{"formula": "cobalt dinitride (CoN₂)", "sg": "P2₁/c, no. 14", "case": "on the lattice of IrN2", "xc": "GGA-PBEsol", "magnetic moment per atom [μB/atom]": 0.21}
{"formula": "V₃S₂Te₄", "sg": "P3m1, no. 156", "case": "on the lattice of Nb3S2Te4", "xc": "vdW-DF", "magnetic moment per atom [μB/atom]": 0.34}
{"formula": "MgMnSe2", "sg": "P4/mmm", "case": "at 10 GPa", "xc": "WC", "remark": "not the ground state", "magnetic moment per atom [μB/atom]": 1.06}
{"formula": "UCu2Si2", "sg": "I4/mmm", "xc": "TASK", "magnetic moment per atom [μB/atom]": 0.53, "experiment": "net moment 0.35 μB/atom (at 2 K, by magnetisation measurements, on a single crystal)"}